Calculated properties

Task: estimate the r²SCAN result for Ti2PtAl (F-43m).
Answer: plasma frequency 1.08 eV, rms Fermi velocity 2.27 ×10⁵ m/s, resistivity times mean free path 98.2 ×10⁻¹⁶ Ω m² and spin polarisation of current 100 %

Q: What does r²SCAN give for monoclinic Ca6NRh2 (P21/c)?
A: The plasma frequency is 2.17 eV, the rms Fermi velocity is 3.38 ×10⁵ m/s, the resistivity times mean free path is 37.7 ×10⁻¹⁶ Ω m², the lowest plasma frequency is 1.62 eV, the highest plasma frequency is 2.58 eV and the resistivity times mean free path along best axis is 27.7 ×10⁻¹⁶ Ω m².

Task: estimate the r²SCAN result for FeIrP (F-43m).
Answer: plasma frequency 4.15 eV, rms Fermi velocity 4.09 ×10⁵ m/s and resistivity times mean free path 12.2 ×10⁻¹⁶ Ω m²

Q: What does r²SCAN give for monoclinic AgZn2 (C2/m)?
A: The plasma frequency is 8.52 eV, the rms Fermi velocity is 13.3 ×10⁵ m/s, the resistivity times mean free path is 9.35 ×10⁻¹⁶ Ω m², the lowest plasma frequency is 7.96 eV, the highest plasma frequency is 8.83 eV and the resistivity times mean free path along best axis is 8.58 ×10⁻¹⁶ Ω m².

Task: estimate the r²SCAN result for rhombohedral titanium (R-3m).
Answer: plasma frequency 3.95 eV, rms Fermi velocity 3.18 ×10⁵ m/s, resistivity times mean free path 10.5 ×10⁻¹⁶ Ω m², lowest plasma frequency 3.52 eV, highest plasma frequency 4.15 eV and resistivity times mean free path along best axis 9.79 ×10⁻¹⁶ Ω m²
In the lab, Ti (P63/mmc) shows a plasma energy of 2.52 eV (Drude fit by eye to infrared optical constants).

Task: estimate the r²SCAN result for orthorhombic In2Sc5Te2 (Cmce).
Answer: plasma frequency 1.43 eV, rms Fermi velocity 2.12 ×10⁵ m/s, resistivity times mean free path 54.3 ×10⁻¹⁶ Ω m², lowest plasma frequency 1.43 eV, highest plasma frequency 1.44 eV and resistivity times mean free path along best axis 51.8 ×10⁻¹⁶ Ω m²

Task: estimate the r²SCAN result for orthorhombic Ge4La3Pd2Rh2 (Immm).
Answer: plasma frequency 3.49 eV, rms Fermi velocity 4.09 ×10⁵ m/s, resistivity times mean free path 17.5 ×10⁻¹⁶ Ω m², lowest plasma frequency 2.76 eV, highest plasma frequency 3.91 eV and resistivity times mean free path along best axis 13.0 ×10⁻¹⁶ Ω m²

Task: estimate the r²SCAN result for orthorhombic BRhW (Cmcm).
Answer: plasma frequency 5.05 eV, rms Fermi velocity 4.51 ×10⁵ m/s, resistivity times mean free path 9.17 ×10⁻¹⁶ Ω m², lowest plasma frequency 4.10 eV, highest plasma frequency 5.87 eV and resistivity times mean free path along best axis 6.58 ×10⁻¹⁶ Ω m²

Q: What does r²SCAN give for NiCu5Zn6 (Immm)?
A: The plasma frequency is 7.91 eV, the rms Fermi velocity is 10.3 ×10⁵ m/s, the resistivity times mean free path is 8.33 ×10⁻¹⁶ Ω m², the lowest plasma frequency is 7.41 eV, the highest plasma frequency is 8.19 eV and the resistivity times mean free path along best axis is 7.78 ×10⁻¹⁶ Ω m².

Task: estimate the r²SCAN result for orthorhombic Nb3Ti5 (Pmm2).
Answer: plasma frequency 3.92 eV, rms Fermi velocity 3.01 ×10⁵ m/s, resistivity times mean free path 10.2 ×10⁻¹⁶ Ω m², lowest plasma frequency 2.33 eV, highest plasma frequency 4.62 eV and resistivity times mean free path along best axis 7.54 ×10⁻¹⁶ Ω m²

Q: What does r²SCAN give for tetragonal CoIr4Ru4 (I4/mmm)?
A: The plasma frequency is 6.11 eV, the rms Fermi velocity is 4.80 ×10⁵ m/s, the resistivity times mean free path is 6.94 ×10⁻¹⁶ Ω m², the lowest plasma frequency is 5.92 eV, the highest plasma frequency is 6.47 eV and the resistivity times mean free path along best axis is 6.09 ×10⁻¹⁶ Ω m².

Task: estimate the r²SCAN result for rhombohedral C4KMg3O12 (R32).
Answer: plasma frequency 0.26 eV, rms Fermi velocity 0.33 ×10⁵ m/s, resistivity times mean free path 267 ×10⁻¹⁶ Ω m², lowest plasma frequency 0.12 eV, highest plasma frequency 0.31 eV and resistivity times mean free path along best axis 197 ×10⁻¹⁶ Ω m²

Task: estimate the r²SCAN result for tetragonal BaPdSn6 (P4/mmm).
Answer: plasma frequency 4.24 eV, rms Fermi velocity 5.81 ×10⁵ m/s, resistivity times mean free path 17.9 ×10⁻¹⁶ Ω m², lowest plasma frequency 4.19 eV, highest plasma frequency 4.33 eV and resistivity times mean free path along best axis 15.4 ×10⁻¹⁶ Ω m²

Task: estimate the r²SCAN result for tetragonal CrMnNb2 (P4/mmm).
Answer: plasma frequency 5.68 eV, rms Fermi velocity 6.22 ×10⁵ m/s, resistivity times mean free path 10.0 ×10⁻¹⁶ Ω m², lowest plasma frequency 5.46 eV, highest plasma frequency 5.78 eV and resistivity times mean free path along best axis 9.61 ×10⁻¹⁶ Ω m²

Task: estimate the r²SCAN result for orthorhombic Ru2Si3Y3 (Cmcm).
Answer: plasma frequency 2.25 eV, rms Fermi velocity 3.10 ×10⁵ m/s, resistivity times mean free path 32.5 ×10⁻¹⁶ Ω m², lowest plasma frequency 1.78 eV, highest plasma frequency 2.90 eV and resistivity times mean free path along best axis 21.2 ×10⁻¹⁶ Ω m²

Task: estimate the r²SCAN result for rhombohedral Co3NiZr2 (R-3m).
Answer: plasma frequency 3.43 eV, rms Fermi velocity 2.67 ×10⁵ m/s, resistivity times mean free path 12.0 ×10⁻¹⁶ Ω m², lowest plasma frequency 3.42 eV, highest plasma frequency 3.44 eV and resistivity times mean free path along best axis 11.8 ×10⁻¹⁶ Ω m²

Q: What does r²SCAN give for orthorhombic GaIn2Sn3 (Cmmm)?
A: The plasma frequency is 8.71 eV, the rms Fermi velocity is 12.6 ×10⁵ m/s, the resistivity times mean free path is 8.64 ×10⁻¹⁶ Ω m², the lowest plasma frequency is 7.58 eV, the highest plasma frequency is 9.50 eV and the resistivity times mean free path along best axis is 7.27 ×10⁻¹⁶ Ω m².

Q: What does r²SCAN give for monoclinic AgBa2 (C2/m)?
A: The plasma frequency is 2.26 eV, the rms Fermi velocity is 3.06 ×10⁵ m/s, the resistivity times mean free path is 31.9 ×10⁻¹⁶ Ω m², the lowest plasma frequency is 2.05 eV, the highest plasma frequency is 2.62 eV and the resistivity times mean free path along best axis is 23.9 ×10⁻¹⁶ Ω m².

Q: What does r²SCAN give for rhombohedral Ca3HfN8Nb3 (R-3m)?
A: The plasma frequency is 3.04 eV, the rms Fermi velocity is 5.25 ×10⁵ m/s, the resistivity times mean free path is 28.1 ×10⁻¹⁶ Ω m², the lowest plasma frequency is 2.73 eV, the highest plasma frequency is 3.18 eV and the resistivity times mean free path along best axis is 26.2 ×10⁻¹⁶ Ω m².

Q: What does r²SCAN give for tetragonal Ag4Mg5Ni (P4/mmm)?
A: The plasma frequency is 7.36 eV, the rms Fermi velocity is 10.3 ×10⁵ m/s, the resistivity times mean free path is 9.76 ×10⁻¹⁶ Ω m², the lowest plasma frequency is 6.98 eV, the highest plasma frequency is 7.55 eV and the resistivity times mean free path along best axis is 9.12 ×10⁻¹⁶ Ω m².

Q: What does r²SCAN give for rhombohedral Al4Co2Ni (R-3m)?
A: The plasma frequency is 4.28 eV, the rms Fermi velocity is 4.85 ×10⁵ m/s, the resistivity times mean free path is 13.8 ×10⁻¹⁶ Ω m², the lowest plasma frequency is 2.20 eV, the highest plasma frequency is 5.00 eV and the resistivity times mean free path along best axis is 10.2 ×10⁻¹⁶ Ω m².

Task: estimate the r²SCAN result for tetragonal CaLaMgZn (P4mm).
Answer: plasma frequency 3.24 eV, rms Fermi velocity 3.56 ×10⁵ m/s, resistivity times mean free path 18.5 ×10⁻¹⁶ Ω m², lowest plasma frequency 2.90 eV, highest plasma frequency 3.40 eV and resistivity times mean free path along best axis 16.5 ×10⁻¹⁶ Ω m²

Q: What does r²SCAN give for monoclinic C3Hf8N4 (C2/m)?
A: The plasma frequency is 3.85 eV, the rms Fermi velocity is 6.39 ×10⁵ m/s, the resistivity times mean free path is 22.3 ×10⁻¹⁶ Ω m², the lowest plasma frequency is 3.64 eV, the highest plasma frequency is 4.07 eV and the resistivity times mean free path along best axis is 19.4 ×10⁻¹⁶ Ω m².

Task: estimate the r²SCAN result for orthorhombic BaY5Zn6 (Cmmm).
Answer: plasma frequency 2.87 eV, rms Fermi velocity 3.27 ×10⁵ m/s, resistivity times mean free path 21.5 ×10⁻¹⁶ Ω m², lowest plasma frequency 2.56 eV, highest plasma frequency 3.14 eV and resistivity times mean free path along best axis 18.0 ×10⁻¹⁶ Ω m²